With GGA-PBEsol, we obtain for CsKAg₂O₄ (C2) a volume of 22 Å³/atom.

Calculations on TaCu3Zn2 (P4/mmm) with GGA-PBEsol yield a volume of 13 Å³/atom.

With HSE, we obtain for Cs₄Mg₂Zn₂As₃P (Fmm2) a volume of 30 Å³/atom.

With HSE, we obtain for TaRuCo (P6₃/mmc) (uniaxial strain ε = -1.5% along [0001]) a volume of 13 Å³/atom.

With r²SCAN, we obtain for RbCsAg₃AuAs₂ (Cm) a volume of 34 Å³/atom.

Calculations on La₂PdCuGe₂ (P-6m2) (under an applied pressure of 3 GPa) with GGA-PBEsol yield a volume of 21 Å³/atom.

With HSE, we obtain for B20 PtAl (P213) a volume of 14 Å³/atom.

Calculations on SnPbSi₂O₈ (P2/m) with SOGGA yield a volume of 10 Å³/atom.

Calculations on Nb₂Ti₃Mn (R-3m) with HSEsol yield a volume of 16 Å³/atom.

Calculations on Mg₂PbZnSe₄ (I-42m) with r²SCAN yield a volume of 28 Å³/atom.

With r2SCAN+D3(BJ), we obtain for ordered Hf₀.₂₅Zr₀.₇₅Cl₂ (R3m) a volume of 21 Å³/atom.

Calculations on SiC (Cmmm) (biaxial ε∥ = -0.8%, (001) plane) with rev-vdW-DF2 yield a volume of 14 Å³/atom. Experiment gives unstrained SiC (24-layer polytype, R3m) a volume of 10.37 Å³/atom (diffraction).

With HSE, we obtain for Ge₇Sb (R3m) a volume of 20 Å³/atom.

Calculations on GaAl₂N₃ (P6₃mc) with GGA-PBEsol yield a volume of 11 Å³/atom.

With PET-OMat-S (machine-learned potential), we obtain for Sr₂WMoO₈ (I-4) a volume of 15 Å³/atom.

Calculations on LaAgInGa2 (C2) with GGA-PBEsol yield a volume of 22 Å³/atom.

With LDA, we obtain for Y2O3 (P63/mmc) a volume of 15 Å³/atom. When Y2O3 (Ia-3) is measured, the volume is 14.87 Å³/atom (diffraction).

Calculations on PbSn₅Se₆ (C2/m) with r2SCAN+rVV10 yield a volume of 27 Å³/atom.

Calculations on gamma-SrRh₂As₂ (uniaxial strain ε = +1.2% along [001]) with AM05 yield a volume of 19 Å³/atom.

With r²SCAN, we obtain for Si2CSn (Fmm2) (+3% biaxial strain in the (010) plane) a volume of 19 Å³/atom.

With GFN1-xTB (tight binding), we obtain for ordered Si₀.₅Sn₀.₅ (Fmmm) (biaxial ε∥ = +1.6%, (010) plane) (remark: doubtful: it relaxed to a cell whose proportions differ from the given one's by over 8%) a volume of 28 Å³/atom.

With GGA-PBEsol, we obtain for Tl₃TaS₄ (I-43m) a volume of 27 Å³/atom. Experiment gives it a volume of 28.20 Å³/atom (diffraction).

With SevenNet-0 (machine-learned potential), we obtain for Zn₃InO₄ (I-42m) a volume of 14 Å³/atom.

Calculations on AlB₄N₃P₂ (R3m) (biaxial ε∥ = -2%, (0001) plane) with r²SCAN yield a volume of 9 Å³/atom.